{"compound": "ZrTiSi2", "space_group": "Pmn21", "system": "-1.2% biaxial strain in the (001) plane", "method": "DFT (PBE)", "computed energy band gap [eV]": 0.00}
{"compound": "TiVO4", "space_group": "Cmmm, orthorhombic", "system": "+4.5% [001] uniaxial strain, lateral dimensions fixed", "method": "optB88-vdW", "density of states N(E) averaged over approximately EF ± 0.2 eV [states/eV per atom]": 0.648, "spin polarization ratio near the Fermi energy [%]": 99.99, "highest spin moment of any atom [μ_B]": 0.991}
{"compound": "CsPbI3", "space_group": "I4/mcm", "system": "+3.6% uniaxial strain along [100]", "method": "SevenNet-l3i5 (machine-learned potential)", "volume [Å3/atom]": 51.3, "observed": "unstrained CsPbI3 (Pnma): volume = 44.51 Å³/atom (295 K, diffraction)"}
{"compound": "TiTa2V5C4", "space_group": "P3m1, trigonal", "method": "SevenNet-l3i5 (machine-learned potential)", "volume [Å3/atom]": 12.1}
{"compound": "L10 PdZn", "space_group": "P4/mmm, tetragonal", "method": "DFT (PBEsol)", "ΔHf [eV/atom]": -0.57}
{"compound": "cubic perovskite lead metastannate", "space_group": "Pm-3m, cubic", "method": "GW (G0W0 from PBE)", "computed energy band gap [eV]": 3.08, "observed": "PbSnO3 (Fd-3m): band gap = 2.8 eV (powder, UV-vis diffuse reflectance)"}
{"compound": "Ba2TiNbO6", "space_group": "P4/mmm", "method": "DFT (PBE)", "a-axis length [Å]": 4.085, "lattice parameter c [Å]": 8.166, "density [g/cm³]": 6.231, "nearest-neighbor distance averaged over all atoms [Å]": 2.198, "shortest Ti–neighbor distance in the first coordination shell [Å]": 2.043, "maximum first-shell Ti–neighbour separation r_max [Å]": 2.049}
{"compound": "InB5As6", "space_group": "Amm2, orthorhombic", "method": "GFN1-xTB (tight binding)", "remark": "doubtful: it relaxed to a cell whose proportions differ from the given one's by over 8%", "volume [Å3/atom]": 17.5}